Calculated properties

formula; symmetry; system; functional; remark; result; experimental value
ordered Hf₀.₅Ti₀.₅AsBr; -; two-dimensional crystal, biaxial in-plane strain ε = +1%; PET-MAD-S 1.6+D3(BJ) (machine-learned potential); -; "E(ε) − E(0) 1.842 meV/atom; average in-plane stress (tensile positive) 0.732 N/m"; -
germanium disulfide; P4₂/nmc; (001) biaxial strain, ε = -1.5%; PET-MAD-S 1.6+D3(BJ) (machine-learned potential); -; V/N 22 Å³ per atom; unstrained GeS2 (I-42d): volume 22.88 Å³/atom (diffraction)
tetragonal copper(I) tetraiodomercurate(II); -; (100) biaxial strain, ε = +1.2%; DFT (PBEsol); -; V/N 32 Å³ per atom; unstrained Cu2HgI4 (I-42m): volume 32.45 Å³/atom (diffraction)
Au; Fm-3m; -; r2SCAN meta-GGA; -; "electronic density of states near the Fermi level (within about 0.2 eV) 0.269 states/eV per atom; average v_F 14.26 10⁵ m/s; G_H 19.35 GPa; Young's modulus E in the Hill approximation 55.73 GPa; stiffness matrix element C11 170.1 GPa; stiffness matrix element C12 146.9 GPa"; shear modulus 27.6 GPa (fcc, 293 K), Young's modulus 78 GPa (fcc), C11 186 GPa (fcc, single crystal, 298 K), C12 157 GPa (fcc)
SnAg; P4/mmm; -; DFT (PBEsol); -; "electronic density of states near the Fermi level (within about 0.2 eV) 0.369 states/eV per atom; average v_F 11.75 10⁵ m/s"; -
B2 iron monoaluminide; -; -; DFT-LDA; -; "stiffness matrix element C12 151.9 GPa; stiffness matrix element C44 158.9 GPa; maximum atom-resolved spin moment 0.674 Bohr magnetons; ν (Hill average) 0.255; v_L (polycrystal) 7.691 km/s; aggregate shear-wave velocity V_S 4.409 km/s"; ordered moment 0 μB (for Fe)
ordered W₀.₅Mo₀.₅S₁.₅Se₀.₅; -; two-dimensional crystal, uniaxial strain of -1.6% in the sheet plane, transverse to the shortest primitive vector; PBE0@PBE; doubtful; VBM depth below vacuum 6.4 eV; -
TiMoTe4; P-6m2; -; rev-vdW-DF2; -; V/N 26 Å³ per atom; -
ordered PbZr₀.₅Ti₀.₅O₃; R3m; -; MACE-MPA-0 (machine-learned potential); -; V/N 14 Å³ per atom; -
ordered CuFeP₀.₅As₀.₅; P4mm; -; DFT (PBEsol); -; E_f -0.1 eV per atom; -
BiSbTe3; R3m; -0.75% uniaxial strain along [11-20]; PBE+D3(BJ); -; V/N 32 Å³ per atom; -
Fe₂Mn; C2/m; -1.2% strain applied along the [001] axis; DFT-LDA; -; net magnetic moment μ 0.0 μB/atom; -
PbSi5C5Sn; Pm; on the lattice of GeSi5C5Sn; DFT (PBEsol); -; electronic density of states near the Fermi level (within about 0.4 eV) 0.166 states/eV per atom; -
ZnCu₂O₄; I4₁/amd; -; SevenNet-0 (machine-learned potential); -; V/N 12 Å³ per atom; -
Ti₃Sr₂BaO₉; P-3m1; (11-20) biaxial strain, ε = +1%; SevenNet-0 (machine-learned potential); -; "E(ε) − E(0) 2.511 meV/atom; ⟨σ_∥⟩ (tension positive) 3.172 GPa"; -
stannous sulfate; -; two-dimensional crystal, biaxial in-plane strain ε = +1%; DFT (PBE); -; VBM depth below vacuum 7.9 eV; -